ordered Sn0.25Si0.75 in P-4m2, +1.5% axial strain in the [100] direction | DFT-PBEsol | volume: 23.4 Å³ per atom
SnGe in P-6m2, +0.75% uniaxial strain along [0001] | DFT (LDA) | volume: 27.4 Å³ per atom
ZnAgAu2 in P4/mmm, under 6 GPa | vdW-DF2 | volume: 17.9 Å³ per atom
VPd2Cu in P4/mmm | rev-vdW-DF2 | volume: 13.7 Å³ per atom
Mg2NH in R-3m | DFT-PBEsol | volume: 11.0 Å³ per atom
Pb3Ge2SeTe4 in R3m | PET-OMAD-S (machine-learned potential) | volume: 29.2 Å³ per atom
PdSn2 in Fm-3m | DFT-PBEsol | volume: 22.3 Å³ per atom [measured: PdSn2 (I41/acd): volume 21.37 Å³/atom (diffraction)]
HgMnSe2 in R3m | DFT (r2SCAN) (remark: not the ground state) | volume: 27.6 Å³ per atom
W2InScO8 in P-3m1, under 2 GPa | DFT-PBEsol | volume: 16.9 Å³ per atom
LuNbO4 in F-43m | DFT (r2SCAN) | volume: 30.8 Å³ per atom
O in P42/mnm, under 4.5 GPa | rVV10 (remark: doubtful: two programs disagree under rVV10) | volume: 12.7 Å³ per atom
NiPt2Fe in P4/mmm | PET-OMat-S (machine-learned potential) | volume: 13.7 Å³ per atom
gamma-SnCsBr3 | SCAN+rVV10 | volume: 35.9 Å³ per atom
ordered MoOBr3.5Cl0.5 in P1 | rVV10 | volume: 25.6 Å³ per atom
AuKF6 in R-3m | DFT (r2SCAN) | volume: 15.1 Å³ per atom [measured: volume 14.83 Å³/atom (diffraction)]
NaYSeTe in I212121 | DFT (r2SCAN) (remark: doubtful: it relaxed to a cell whose proportions differ from the given one's by over 8%) | volume: 33.8 Å³ per atom
Zn2CuPd3 in P4/mmm | hybrid DFT (HSE06) | volume: 13.9 Å³ per atom
LiTlS in P3m1 | N12 | volume: 23.7 Å³ per atom
Co2TaB2 in I4/mmm | AM05 | volume: 9.4 Å³ per atom
Al5RhZr in P4/mmm | MS2 | volume: 16.9 Å³ per atom
CaCdCu4O6 in Pmm2, -1.5% biaxial strain in the (100) plane | HSE12s | volume: 11.7 Å³ per atom
AlAgSe2 in P3m1, -0.75% axial strain in the [1-100] direction | PBEsol+D3(BJ) | volume: 20.1 Å³ per atom [measured: unstrained AlAgSe2 (I-42d): volume 23.83 Å³/atom (diffraction)]
KAs4O6Cl in P6/mmm | vdW-DF3-opt2 | volume: 17.9 Å³ per atom [measured: volume 17.68 Å³/atom (diffraction)]
CuSnPTe in R3m | MS-PBEl | volume: 25.8 Å³ per atom